| Compound | Symmetry | System | Method | Remark | Result | expt. |
|---|---|---|---|---|---|---|
| Pd5ScSb | P4/mmm, no. 123 | - | PET-MAD-S 1.6 (machine-learned potential) | - | heat of formation -0.69 eV per atom | - |
| URh2Si2 | I4/mmm | - | HSE06 hybrid DFT | - | calculated energy gap 0.00 eV | - |
| HfTiSnS6 | R-3 | - | r2SCAN+rVV10 | - | cell length a 6.208 angstrom; lattice constant c 35.24 angstrom; ρ_calc 4.552 g cm⁻³; nearest-neighbor distance averaged over all atoms 2.481 angstrom | - |
| SnGe3Se3Te | Pm | +1.2% biaxial strain in the (001) plane | r2SCAN meta-GGA | - | calculated direct band gap 0.842 eV | - |
| PdCuIn2Bi4 | P3m1 | - | PET-OMat-S (machine-learned potential) | - | heat of formation -0.01 eV per atom | - |
| Zn3Al2S5Se | R3 | - | DFT-LDA | - | conduction-band effective mass 0.20 m₀ | - |
| Fe2Pb3O4Cl2 | I4/mmm, no. 139 | - | r2SCAN meta-GGA | - | mean density of states in a window of roughly ±0.4 eV centred on E_F 0.267 states/eV per atom; degree of spin polarisation around E_F -81.60 %; largest atomic spin magnetic moment 3.607 μ_B | - |
| Na4BaAs2 | R-3m | +3% biaxial strain in the (10-10) plane, other dimensions held | HSE06 hybrid DFT | - | calculated direct band gap 0.983 eV; hole effective mass (harmonic mean over directions) 0.308 m₀; E_strain 9.598 meV atom⁻¹; average of the two in-plane principal stresses (tension taken as positive) 1.711 GPa | - |
| Ni2PtPdW2 | P4mm, no. 99 | - | PET-OMat-S (machine-learned potential) | - | bulk modulus 232 GPa | - |
| AlMn2B2 MAB phase | - | (100) plane strained biaxially by +1.2% | HSE06 hybrid DFT | - | average volume per atom 9.0 Å³/atom | unstrained AlMn2B2 (Cmmm): volume = 9.35 Å³/atom (diffraction) |
| CoAuO2 | R-3m, no. 166 | - | DFT (PBEsol) | doubtful: the gap is so narrow that the bands may be crossed or inverted | calculated direct band gap 0.555 eV | - |
| AsN2F5 | Immm, no. 71 | - | rev-vdW-DF2 | doubtful | hole effective mass (harmonic mean over directions) 4.742 m₀ | - |
| B4P2NSb | P3m1 | - | r2SCAN meta-GGA | - | optical reflectivity at a wavelength of 589 nm 21.28 %; 589 nm refractive index 2.664; k at 589 nm 0.334; 193 nm refractive index 3.331; k at 193 nm 2.981 | - |
| Sn3Bi2Sb6 | R3m, no. 160 | under 2 GPa pressure | r2SCAN meta-GGA | - | volume change -4.354 % | - |
| Nb | - | -2% [001] uniaxial strain | DFT (PBEsol) | - | average volume per atom 17.4 Å³/atom | unstrained Nb (Im-3m): volume = 18.56 Å³/atom (diffraction) |
| Ti2MnPd2CoAl2 | P-4m2 | - | PET-OMat-S (machine-learned potential) | - | lowest Γ-point phonon frequency excluding acoustic modes (imaginary reported as negative) 112.6 cm^-1 | - |